Computed values

When Al0.75Ga0.25N (alloy, wurtzite, P63mc) is measured, the band gap is 5.25 eV (film, 300 K, deep-UV photoluminescence).
Q: What does AM05 give for GaAl3N4 (space group P-4m2, No. 115) ((001) plane strained biaxially by -2.4%)?
A: The computed energy gap is 2.96 eV.

Task: estimate the DFT-HSE06 result for Pd5Cd (space group P4/mmm).
Answer: computed energy gap 0.00 eV

Q: What does DFT-HSE06 give for Mn3Pb (space group P4mm, No. 99)?
A: The computed energy gap is 0.00 eV.

In experiments on unstrained AlN (wurtzite, P63mc), the band gap is 6.2 eV (298 K).
Task: estimate the TASK result for AlN (aluminum nitride) (space group R3m, No. 160) (+1.6% axial strain in the [0001] direction).
Answer: computed energy gap 5.23 eV